Computed values

monoclinic Rb2KYF6 by r2SCAN → atomic volume 19.8 Å³ per atom
K2PtBr4 (P4/mmm, No. 123) by r2SCAN+rVV10 → atomic volume 32.5 Å³ per atom
alpha-Sr2P2O7 by r2SCAN → atomic volume 14.4 Å³ per atom [measured: volume = 14.34 Å³/atom (diffraction)]
CsKGeO3 (C2/m) by r2SCAN → atomic volume 19.6 Å³ per atom
Sc2Co2Ga10H (Fmm2), no spin by r2SCAN → atomic volume 15.0 Å³ per atom
Pb2(SO3)(SO4) (Pm, No. 6) by r2SCAN → atomic volume 14.7 Å³ per atom
TiNbMoB6 (P-6m2, No. 187) by r2SCAN → atomic volume 8.8 Å³ per atom
U2RhGa8 (P4/mmm, No. 123) by r2SCAN → atomic volume 18.5 Å³ per atom
YRuIn (Pnma, No. 62) by r2SCAN → atomic volume 21.1 Å³ per atom
TaSiAs (P4/nmm) by r2SCAN → atomic volume 16.1 Å³ per atom [measured: volume = 16.03 Å³/atom (diffraction)]
CsCu3Au6 (P-31m, No. 162) by PBE → atomic volume 23.0 Å³ per atom
La2RuTl (P4/mmm, No. 123) by r2SCAN+rVV10 → atomic volume 26.4 Å³ per atom
PtTe (R-3m, No. 166) by r2SCAN+rVV10 → atomic volume 22.9 Å³ per atom [measured: volume = 22.65 Å³/atom (diffraction)]
SmOs2B2 (Fddd, No. 70) by r2SCAN → atomic volume 14.9 Å³ per atom
CaZn2P2 (P-3m1, No. 164) by r2SCAN+rVV10 → atomic volume 18.8 Å³ per atom [measured: volume = 19.31 Å³/atom (diffraction)]
Ba2Rh (Cmcm) by PBE → atomic volume 40.9 Å³ per atom